Calculated properties

1. Hf2Nb3Si4 [No. 62]: r2SCAN density 8.41 g/cm³, energy above competing phases 8 meV/atom, cohesive energy 6.49 eV/atom, states at Fermi level 0.36 per eV per atom
2. Cs5YV2O8Te [No. 194]: r2SCAN net moment 0.00 μB per atom
3. Mn3FeNiBi2 [No. 46]: r2SCAN density 8.85 g/cm³, energy above competing phases 113 meV/atom, cohesive energy 3.36 eV/atom, states at Fermi level 0.26 per eV per atom
4. Cu3Fe4V6O24 [No. 2], (010) surface: r2SCAN+U surface energy 0.54 J/m²
5. LuSb3O9 [No. 11]: r2SCAN volume 12.0 Å³ per atom
6. rhombohedral neodymium aluminate: HSE06 (remark: 4f levels left out) theoretical least direct gap 5.80 eV, theoretical band gap with spin-orbit coupling 5.72 eV
7. TaW2Mo [No. 71]: r2SCAN energy of formation -0.12 eV per atom
8. K3GdSc2O6 [No. 12]: r2SCAN (remark: the magnetic order is undecided) largest atomic moment 6.85 μB, magnetisation 0.46 T, lead of parallel spins over the best other order 0.0 meV per magnetic atom
9. Ca3Ti2O7 [No. 36]: HSE06 theoretical least direct gap 4.11 eV [expt.: band gap 3.94 eV (single crystal, 300 K, optical absorption)]
10. SrBeBiH [P-3m1]: r2SCAN energy of formation -0.57 eV per atom
11. wulfenite (lead(II) molybdate), (123) surface: r2SCAN surface energy 0.33 J/m²
12. monoclinic gadolinia, (401) surface: r2SCAN surface energy 0.99 J/m²
13. MgPH [C2]: r2SCAN net moment 0.00 μB per atom
14. AcWN3 [No. 99]: HSE06 theoretical band gap 0.00 eV
15. Rb3YTeO6 [R-3c]: PBEsol net moment 0.00 μB per atom
16. ScMg2Rh3 [No. 164], (11-20) surface: r2SCAN work function 4.14 eV